According to HSE06 hybrid DFT, SrTlO6Cl (P312) has a shear modulus (Hill average) of 36.07 GPa, a Young's modulus (Hill average) of 95.70 GPa, an elastic constant C11 of 197.6 GPa, an elastic constant C12 of 124.2 GPa, an elastic constant C13 of 41.76 GPa and an elastic constant C33 of 103.5 GPa. According to optB88-vdW, YSc5SiSe3S2 (Cm, monoclinic) (remark: doubtful: it includes the strain energy of another functional's geometry) has a formation energy of -1.81 eV per atom. At the BEEF-vdW level, Ru3Ir2Co2 (R-3m, rhombohedral) shows a density of states within about 0.2 eV of the Fermi level of 1.195 states/eV per atom, a spin polarisation near the Fermi level of -14.34 % and a largest spin moment on one atom of 1.452 μB. At the r2SCAN+rVV10 level, C10HgMn2O10 (P-1, triclinic) (at a pressure of 3 GPa) shows a lattice constant a of 5.795 Å, a lattice constant b of 5.856 Å, a lattice constant c of 8.885 Å, a density of 3.299 g/cm³, a mean distance to the nearest neighbour of 1.264 Å and a shortest distance from O to its first shell of neighbours of 1.143 Å. Experiment gives C10HgMn2O10 (P-1) a = 6.325 Å (single crystal, single-crystal X-ray diffraction, on the paper's own axes).